Compound, Space group, Case, experiment, Theory, Remark, Result
beryllium zinc cadmium telluride (Be2ZnCdTe4), "Pc, #7", -, -, DFT-HSE06, -, volume 26.7 Å³ per atom
PtCu2, Fm-3m, -, -, TM, -, formation energy 0.46 eV per atom
sodium aluminum indium hydride (Na2AlInH8), "Amm2, #38", -, -, r2SCAN+D3(BJ)-ATM, -, highest zone-centre vibration of the computed cell 1846 cm⁻¹; energy of mixing from NaInH4 and NaAlH4 in the Cmcm structure 2.378 meV/atom
Cu2InAlO4, C2/m, -, -, r2SCAN-L, doubtful: it includes the strain energy of another functional's geometry, formation energy -1.72 eV per atom
post-perovskite MgGeO3, Cmcm, "+1% biaxial strain in the (100) plane, other dimensions held", -, TPSS, -, "energy relative to the unstrained cell 2.257 meV/atom; mean in-plane stress, positive in tension 4.285 GPa"
Cu3Sn4 intermetallic, "C2/m, #12", shear strain of +2.25% between the [100] and [010] directions, -, DFT-r2SCAN, -, mean distance to the nearest neighbour 2.663 Å; shortest distance from Cu to its first shell of neighbours 2.647 Å; longest distance from Cu to its first shell of neighbours 2.847 Å
ScAlRu2 intermetallic, "Fm-3m, #225", -, -, DFT-HSE06, -, calculated band gap 0.00 eV
KHBrI, "Pm, #6", -, -, RPA@r2SCAN, -, formation energy -1.04 eV per atom
Mg3Zn4Te7, R3m, -, -, TASK, -, mean electron effective mass 0.19 electron masses
BaSrAu4Ag2Zn4, C2/m, -, -, DFT-HSE06, -, volume 21.9 Å³ per atom
Hf6Nb2CrIn3 intermetallic, "Cmmm, #65", -, -, DFT-PBEsol, -, density of states within about 0.4 eV of the Fermi level 0.870 states/eV per atom; shear modulus (Hill average) 54.87 GPa; Young's modulus (Hill average) 143.1 GPa; highest zone-centre vibration of the computed cell 201.9 cm⁻¹; energy of mixing from Hf2CrIn and Hf2NbIn in the P4/mmm structure 15.29 meV/atom; Poisson's ratio (Hill average) 0.304
B19 VPt, -, -, VPt (P4/mmm): volume 14.08 Å³/atom (diffraction), DFT-r2SCAN, -, volume 14.2 Å³ per atom
ZnLa2 intermetallic, "Cmcm, #63", -, -, DFT-HSE06, -, volume 31.0 Å³ per atom
Li4Cu intermetallic, "I4/mmm, #139", -, -, DFT-HSE06, without LO-TO splitting, highest zone-center phonon frequency 329 cm⁻¹
titanium iron telluride (TiFeTe), "F-43m, #216", -, -, WC, -, calculated band gap 0.98 eV
strontium titanium tin oxide (Sr2TiSnO6), "C2/m, #12", -, -, rigid-ion Morse (force field), doubtful, volume 12.7 Å³ per atom
MnCo2Ge, Fm-3m, -, "band gap 0 eV (L21 Heusler, metallic, no gap)", DFT-HSE06, -, calculated band gap 0.00 eV
Ba4N2HI, "R-3m, #166", constrained to the Ba4N2HBr lattice, -, DFT-PBEsol, without LO-TO splitting, highest zone-center phonon frequency 760 cm⁻¹
Al5AsSb4, "Cm, #8", -, -, DFT-r2SCAN, -, lowest optical phonon at the zone centre (negative if imaginary) 64.23 cm⁻¹
MoV2S4Se2, "P-3m1, #164", -, -, r2SCAN+rVV10, doubtful, formation energy -0.91 eV per atom
Cd3STe2, P-3m1, on the lattice of Ca3STe2, -, HISS, -, calculated band gap 0.00 eV
yuanjiangite (AuSn), -, -2.4% biaxial strain parallel to (0001), -, DFT-HSE06, doubtful, energy relative to the unstrained cell 13.54 meV/atom
tungsten tantalum carbide (WTa5C6), "C222, #21", -, -, DFT-HSE06, -, calculated band gap 0.00 eV
beryllium zinc sulfide (BeZn4S5), "I-4m2, #119", -, -, DFT-r2SCAN, -, lattice constant a 3.726 Å; lattice constant c 26.63 Å; density 3.870 g/cm³; mean distance to the nearest neighbour 2.276 Å